Computed values

Formula	Space group	Case	Theory	Remark	Result	experiment
CrSCl	-	sheet, two layers, parallel, Cl over Cr	HSE06 hybrid DFT	-	largest atomic spin magnetic moment 2.992 μB	-
CoF2	P42/mnm	-	DFT-LDA	-	largest atomic spin magnetic moment 2.609 μB	ordered moment = 2.57 μB (rutile, powder, for Co, neutron diffraction)
CuFeSr2O4	C2/m, #12	2 + 2 superlattice	r²SCAN+rVV10	not the ground state	largest atomic spin magnetic moment 2.592 μB	-
Eu2Ca2As2O	Cmm2, #35	2 + 2 superlattice	HSE12s	-	largest atomic spin magnetic moment 6.945 μB	-
M'-gadolinium tantalate	-	-	DFT (PBEsol)	-	largest atomic spin magnetic moment 6.784 μB	-
FeZnNa2F6	C2/m, #12	1 + 1 superlattice	HSE06 hybrid DFT	-	largest atomic spin magnetic moment 3.728 μB	-
Cu3CoCd2Mg2	P4/mmm, #123	2 + 2 superlattice	HSE06 hybrid DFT	doubtful: differences from other cells or methods may come from unequal k-meshes, smearings or other settings	largest atomic spin magnetic moment 1.923 μB	-
PtMnS4	C2/m, #12	-	DFT-LDA	-	largest atomic spin magnetic moment 2.840 μB	-
Fe2CoNi	Pmmm	-	DFT (PBEsol)	-	largest atomic spin magnetic moment 2.581 μB	-
MoCs2I6	P-3m1, #164	-	HSE06 hybrid DFT	-	largest atomic spin magnetic moment 1.826 μB	-
GdInO3	P-3m1	2 + 2 superlattice	DFT (PBEsol)	-	largest atomic spin magnetic moment 6.771 μB	-
samarium oxybromide	P4/nmm, #129	-	rev-vdW-DF2+SOC	-	largest atomic spin magnetic moment 4.996 μB; magnitude of the largest atomic orbital magnetic moment 1.978 μB	-